DFT results

crystal & space group & system & functional & remark & result & observed \\
\hline
NiAs-type RhBi & P63/mmc & - & r2SCAN & - & density 12.32 g/cm³; mean distance to the nearest neighbour 2.777 Å; lattice constant a 4.131 Å; lattice constant c 5.688 Å; mean distance from the Bi site to its 6 nearest neighbours 2.777 Å & density = 12.5 g/cm³ (X-ray), a = 4.092, c = 5.667 Å (295 K, powder X-ray diffraction) \\
Sr2AgAuO4 & C2/m & -0.5% biaxial strain in the (100) plane & PBEsol+D3(BJ) & - & calculated band gap 0.71 eV & - \\
Tl2SnZn2Te4 & C2/m & - & PBEsol & - & shear modulus (Hill average) 13.12 GPa; Young's modulus (Hill average) 34.03 GPa; Poisson's ratio (Hill average) 0.297; longitudinal speed of sound in a polycrystal 2.521 km/s; transverse speed of sound in a polycrystal 1.355 km/s & - \\
ScLiO2 & P63/mmc & - & MS0 & - & energy of formation -3.08 eV per atom & - \\
NaBiF4 & P4/mmm & - & SevenNet-l3i5 (machine-learned potential) & - & shear modulus (Hill average) 26.58 GPa; Young's modulus (Hill average) 69.11 GPa; elastic constant C11 129.0 GPa; elastic constant C12 50.62 GPa; elastic constant C13 24.47 GPa; elastic constant C33 82.80 GPa & - \\
Pt4NiAu & P4/mmm & - & PBEsol & without LO-TO splitting & top optical phonon 246 cm⁻¹ & - \\
LaYCd2 & Fm-3m & - & PET-OMat-S (machine-learned potential) & without LO-TO splitting & top optical phonon 113 cm⁻¹ & - \\
Ti6InSi & P-6m2 & - & HSE06 & - & volume 16.6 Å³ per atom & - \\
Mn2SiMoC4 & P3m1 & - & LDA & - & net moment 0.60 μB per atom & - \\
ordered Ga0.5Al0.5P0.5As0.5 & R3m & - & LDA & - & energy of formation -0.43 eV per atom & - \\
BaTiN2 & P4/nmm & - & PBEsol & doubtful & mean electronic relative permittivity 9.314; mean lattice thermal conductivity at 300 K 8.825 W/(m K); lattice thermal conductivity across the c axis at 300 K 9.948 W/(m K); lattice thermal conductivity along the c axis at 300 K 6.581 W/(m K); mean lattice thermal conductivity at 300 K with a single isotope of each element 8.889 W/(m K); long-wavelength refractive index (mean over directions) 3.052 & - \\
Ga6N2P3As & P3m1 & +2% biaxial strain in the (0001) plane & r²SCAN+rVV10+SOC & - & density of states within about 0.4 eV of the Fermi level 0.046 states/eV per atom; energy relative to the unstrained cell 9.151 meV/atom; mean in-plane stress, positive in tension 4.060 GPa & - \\
MnCaSe2 & R-3m & - & MACE-MPA-0 (machine-learned potential) & not the ground state & lowest optical phonon at the zone centre (negative if imaginary) 91.99 cm⁻¹ & - \\
VPdGeSi & Pmn21 & - & r2SCAN & - & density of states within about 0.2 eV of the Fermi level 0.720 states/eV per atom & - \\
TiPd4 & I4/m & - & r2SCAN & - & resistivity times mean free path, ρλ (along c) 12.90 10⁻¹⁶ Ω m² & - \\
LiCu2VSe3S & Cm & - & HSE06 & - & energy of formation -0.81 eV per atom & - \\
ordered BaMg0.5Cd0.5ZnAu2 & C222 & - & HSE06 & - & calculated band gap 0.00 eV & - \\
AgZrZn2 & P4/mmm & - & r2SCAN & without LO-TO splitting & top optical phonon 194 cm⁻¹ & - \\
AuAsTe4 & C2/m & - & PET-OMat-S (machine-learned potential) & - & bulk modulus 23 GPa & - \\
RbKMgGeO4 & I-4 & - & r2SCAN & - & density 3.661 g/cm³; mean distance to the nearest neighbour 2.051 Å; lattice constant a 5.732 Å; lattice constant c 7.883 Å; mean distance from K to its 4 nearest neighbours 2.870 Å; mean distance from Rb to its 4 nearest neighbours 2.796 Å & - \\
Nb2Pd & I4/mcm & -2.4% biaxial strain in the (001) plane & PBEsol+DMFT & - & calculated band gap 0.00 eV & - \\
Ba4SbI4Cl & Immm & - & PBEsol & doubtful: the cell and its end members may not have kept one structure & energy of mixing from Ba4SbI5 and Ba4SbCl5 in the C2/m structure 13.61 meV/atom & - \\
HfSnS3Se & Cm & on the lattice of HfPtS3Se & TASK & - & calculated smallest direct gap 1.948 eV & - \\
NaMg2InSe3S & Cm & - & PBEsol & - & volume 27.1 Å³ per atom & - \\
Cs2SnZn2Te4 & C2/m & - & HSE06 & - & energy of formation -0.76 eV per atom & - \\
BaPdSiGe2 & I4mm & +3% biaxial strain in the (100) plane & HSE06 & - & calculated band gap 0.00 eV & - \\
Mg2SeTe & R3m & -2.4% biaxial strain in the (0001) plane & HSE06 & - & calculated band gap 2.50 eV & - \\
MgLa3Y2 & P4/mmm & +1.5% uniaxial strain along [110] & MACE-MPA-0 (machine-learned potential) & - & energy relative to the unstrained cell 0.714 meV/atom; uniaxial stress, positive in tension 0.452 GPa & - \\
Sr2AsBr & R-3m & - & r2SCAN & - & static permittivity 11.6 & - \\
ordered SnS1.5Te0.25Se0.25 & Cm & - & PET-OMAD-S (machine-learned potential) & doubtful: it includes the strain energy of another functional's geometry & energy of formation -0.36 eV per atom & - \\
orthorhombic CsPbBr3 & Pnma & +1.2% uniaxial strain along [100] & PBEsol & - & volume 36.9 Å³ per atom & unstrained CsPbBr3 (Pnma): volume = 39.83 Å³/atom (diffraction) \\
SnC & P3m1 & +2.4% biaxial strain in the (0001) plane & r2SCAN & - & strain normal to the (0001) plane -0.802 % & - \\